{"formula": "Co3Ge2Hf3Si", "sg": "P-62m, #189", "xc": "DFT (PBEsol)", "average DOS within approximately ±0.2 eV of the Fermi level [states/eV per atom]": 0.701, "spin polarisation of the electronic states near the Fermi level [%]": 0.74, "largest atomic spin magnetic moment [μ_B]": 0.126}
{"formula": "Ga2N7Sc5", "sg": "C2/m, #12", "xc": "DFT-LDA", "calculated lowest direct band-gap energy E_dir [eV]": 0.996}
{"formula": "As2Cl12Cs4Mg", "sg": "R-3m, #166", "xc": "DFT (PBEsol)", "volume per atom [Å3/atom]": 28.8}
{"formula": "ordered Ta1.5Nb0.5O5", "sg": "Pmm2, #25", "case": "ε_[001] = +4.5%, uniaxial", "xc": "DFT (PBEsol)", "calculated lowest direct band-gap energy E_dir [eV]": 2.470}
{"formula": "BiLaMn2Sb", "sg": "P3m1, #156", "xc": "DFT (PBE)", "net magnetic moment μ [Bohr magnetons per atom]": 0.03}
{"formula": "Al3As2Sb", "sg": "I-4m2", "case": "+1.5% uniaxial strain along [001], other dimensions held", "xc": "r2SCAN meta-GGA", "harmonic mean of the directional hole effective masses [m₀]": 0.235, "total energy per atom referenced to zero strain [meV atom⁻¹]": 1.807, "stress along the uniaxial loading direction (positive for tension) [GPa]": 1.536}
{"formula": "CaMnO3", "sg": "Pm-3m", "xc": "DFT (PBE)", "net magnetic moment μ [Bohr magnetons per atom]": 0.00}
{"formula": "HLiO", "sg": "P4/nmm, #129", "case": "ε_[110] = -1.6%, uniaxial", "xc": "PBE0@PBE", "calculated bandgap energy [eV]": 6.94}
{"formula": "tetradymite-type Sb2SeTe2", "case": "ε_[11-20] = +1.5%, uniaxial", "xc": "SevenNet-0+D3(BJ) (machine-learned potential)", "volume per atom [Å3/atom]": 29.9, "experiment": "unstrained Sb2SeTe2 (R-3m): volume = 30.32 Å³/atom (302 K, diffraction)"}
{"formula": "Fe2GaMn", "sg": "I4/mmm, #139", "case": "under biaxial strain of +2.25% in the (001) plane", "xc": "WC", "average DOS within approximately ±0.4 eV of the Fermi level [states/eV per atom]": 0.875, "largest atomic spin magnetic moment [μ_B]": 2.250}
{"formula": "Cu2O24P6TeTi3", "sg": "R3, #146", "xc": "DFT (PBEsol)", "volume per atom [Å3/atom]": 12.7}
{"formula": "SnSO5", "sg": "Pnma", "xc": "DFT (PBE)", "formation energy per atom [eV atom⁻¹]": -1.23}
{"formula": "AlAs4B3", "sg": "P-43m, #215", "case": "under biaxial strain of -3% in the (001) plane", "xc": "DFT-LDA", "remark": "doubtful: it includes the strain energy of another functional's geometry", "total energy per atom referenced to zero strain [meV atom⁻¹]": 19.17}
{"formula": "Cl8I3Sb", "sg": "P-1, #2", "xc": "PBE+D3(BJ)", "volume per atom [Å3/atom]": 31.9, "experiment": "volume = 31.29 Å³/atom (diffraction)"}
{"formula": "Au3Ni5", "sg": "I4/mmm, #139", "case": "under biaxial strain of -2% in the (110) plane", "xc": "EAM (force field)", "total energy per atom referenced to zero strain [meV atom⁻¹]": 4.642, "average of the two in-plane principal stresses (tension taken as positive) [GPa]": -2.988}
{"formula": "Se5V2", "sg": "I4/mmm, #139", "xc": "r2SCAN+rVV10", "calculated bandgap energy [eV]": 0.00}
{"formula": "ordered Ta0.5Nb0.5C", "sg": "Pmm2, #25", "xc": "DFT-LDA", "average DOS within approximately ±0.2 eV of the Fermi level [states/eV per atom]": 0.780, "mean magnitude of the group velocity on the Fermi surface [10⁵ m/s]": 3.674}
{"formula": "Janus SSeSn", "case": "under biaxial strain of -0.8% in the (0001) plane", "xc": "HSE06@PBE", "calculated bandgap energy [eV]": 1.41, "experiment": "SSeSn (alloy, P-3m1): band gap = 1.59 eV (nanostructure, diffuse reflectance)"}
{"formula": "Sr2ScNbO6", "sg": "I4/m", "xc": "DFT (PBE)", "unit-cell parameter a [angstrom]": 5.712, "c [angstrom]": 8.215, "mass density [g/cm^3]": 5.070, "average nearest-neighbor distance [angstrom]": 2.136}
{"formula": "Ba3Si", "sg": "P63/mcm, #193", "xc": "PBE+D3(BJ)", "volume per atom [Å3/atom]": 53.2}
{"formula": "B2Co2FeNi", "sg": "Cm, #8", "case": "under biaxial strain of +2% in the (001) plane", "xc": "DFT (PBE)", "remark": "doubtful", "longest Ni bond length in the first coordination shell [angstrom]": 2.725}
{"formula": "Fe13Mn3", "sg": "P4/mmm", "xc": "r2SCAN meta-GGA", "remark": "doubtful: it includes the strain energy of another functional's geometry", "formation energy per atom [eV atom⁻¹]": 0.15}
{"formula": "S2W", "sg": "P63/mmc, #194", "case": "biaxially strained by +3.6% in the (0001) plane, cell otherwise fixed", "xc": "DFT-LDA", "total energy per atom referenced to zero strain [meV atom⁻¹]": 39.65, "average of the two in-plane principal stresses (tension taken as positive) [GPa]": 10.04}
{"formula": "Ba2O9SrTi3", "sg": "Pmm2, #25", "case": "ε_[010] = +1%, uniaxial", "xc": "DFT (PBE)", "unit-cell parameter a [angstrom]": 3.957, "unit cell dimension b [angstrom]": 12.01, "c [angstrom]": 4.108, "mass density [g/cm^3]": 5.527, "average nearest-neighbor distance [angstrom]": 2.080, "shortest Ba–neighbor distance in the first coordination shell [angstrom]": 2.790}
{"formula": "O2V", "sg": "Pmc21, #26", "case": "biaxially strained by +4.5% in the (001) plane, cell otherwise fixed", "xc": "DFT (PBE)", "remark": "not the ground state", "largest atomic spin magnetic moment [μ_B]": 0.717, "total energy per atom referenced to zero strain [meV atom⁻¹]": 51.43, "average of the two in-plane principal stresses (tension taken as positive) [GPa]": 15.57}
{"formula": "TiMoS2Se2", "sg": "P3m1", "xc": "DFT (PBE)", "remark": "doubtful", "average DOS within approximately ±0.2 eV of the Fermi level [states/eV per atom]": 0.207}
{"formula": "CsCl-type MnPd", "xc": "MACE-MPA-0 (machine-learned potential)", "remark": "not the ground state", "bulk modulus B0 [GPa]": 147}
{"formula": "Cl3Zr", "sg": "P63/mcm, #193", "case": "under biaxial strain of -0.8% in the (0001) plane", "xc": "DFT-LDA", "remark": "doubtful: the k-points may have missed a band edge, or a crossing of bands", "average DOS within approximately ±0.2 eV of the Fermi level [states/eV per atom]": 0.344}
{"formula": "La3VIn4", "sg": "Cmcm", "xc": "DFT (PBE)", "net magnetic moment μ [Bohr magnetons per atom]": 0.48}
{"formula": "Sr2HfTiO6", "sg": "Amm2", "case": "started as Amm2", "xc": "DFT (PBEsol)", "remark": "without LO-TO splitting", "ω_max(Γ) [cm⁻¹]": 778}
{"formula": "Co2Fe3Ni", "sg": "P4/mmm, #123", "case": "ε_[001] = +3%, uniaxial", "xc": "r2SCAN meta-GGA", "remark": "doubtful: the average over energy may be far from the value at the Fermi level itself, and can even change the other way", "average DOS within approximately ±0.2 eV of the Fermi level [states/eV per atom]": 0.806, "spin polarisation of the electronic states near the Fermi level [%]": -67.52}
{"formula": "O4ScTa", "sg": "P-1, #2", "case": "ε_[100] = +1%, uniaxial", "xc": "DFT (PBEsol)", "calculated lowest direct band-gap energy E_dir [eV]": 3.446}